DFT results

Compound	Symmetry	Case	Functional	Result	observed
tantalum ditelluride (TaTe₂)	P6₃/mmc	at the lattice parameters of VTe₂	rVV10	density of states within about 0.2 eV of the Fermi level 0.828 states/eV per atom	-
PtAu	P4/nmm	-	HSE	density of states within about 0.2 eV of the Fermi level 0.530 states/eV per atom; mean Fermi velocity 6.754 10⁵ m/s	-
zincblende cobalt mononitride	-	-	LDA	density of states within about 0.2 eV of the Fermi level 0.691 states/eV per atom; mean Fermi velocity 5.123 10⁵ m/s	-
infinite-layer SrCuO₂	-	+2.25% [100] uniaxial strain, lateral dimensions fixed	LDA	density of states within about 0.2 eV of the Fermi level 0.189 states/eV per atom; mean Fermi velocity 6.495 10⁵ m/s	-
LiRuGa2	Fm-3m	-	GGA-PBEsol	density of states within about 0.2 eV of the Fermi level 0.414 states/eV per atom; mean Fermi velocity 7.136 10⁵ m/s; Drude plasma energy (mean over directions) 6.659 eV; resistivity times mean free path, ρλ (mean over directions) 8.558 10⁻¹⁶ Ω m²	-
ThSi2-type yttrium disilicide	I4₁/amd	-	rMS-RPBEl	density of states within about 0.2 eV of the Fermi level 0.376 states/eV per atom	-
Y₂AlSi₃	Imm2	-	GGA-PBEsol	density of states within about 0.2 eV of the Fermi level 0.443 states/eV per atom; shear modulus (Hill average) 39.19 GPa; Young's modulus (Hill average) 102.8 GPa; Drude plasma energy (mean over directions) 4.398 eV; resistivity times mean free path, ρλ (mean over directions) 15.48 10⁻¹⁶ Ω m²; Poisson's ratio (Hill average) 0.311	-
ScHfIrCu	F4̄3m	-	HSE	density of states within about 0.2 eV of the Fermi level 0.548 states/eV per atom; mean Fermi velocity 4.629 10⁵ m/s; shear modulus (Hill average) 57.10 GPa; Young's modulus (Hill average) 152.8 GPa; elastic constant C11 212.5 GPa; elastic constant C12 129.2 GPa	-
L12 Ni₃Fe	-	under uniaxial strain of -2% in the [110] direction	OFR2	density of states within about 0.2 eV of the Fermi level 0.706 states/eV per atom; mean Fermi velocity 3.185 10⁵ m/s; spin polarisation near the Fermi level -58.33 %; largest spin moment on one atom 2.943 μB	unstrained Ni3Fe (Pm-3m): ordered moment 2.75 μB (for Fe, neutron diffraction)
SrAu3	R-3m	-	GGA-PBEsol	density of states within about 0.2 eV of the Fermi level 0.329 states/eV per atom; mean Fermi velocity 7.808 10⁵ m/s; shear modulus (Hill average) 21.57 GPa; Young's modulus (Hill average) 57.91 GPa; elastic constant C11 136.7 GPa; elastic constant C12 76.43 GPa	-
Ti₂Se	P6₃/mmc	(0001)-plane biaxial strain: -3.6%	rev-vdW-DF2	density of states within about 0.2 eV of the Fermi level 0.525 states/eV per atom; energy relative to the unstrained cell 30.13 meV/atom; mean in-plane stress, positive in tension -8.138 GPa	-
ordered Au₂Te₀.₅Se₂.₅	I4/m	at the lattice parameters of Ag₄TeSe₅	HSE	density of states within about 0.2 eV of the Fermi level 0.310 states/eV per atom	-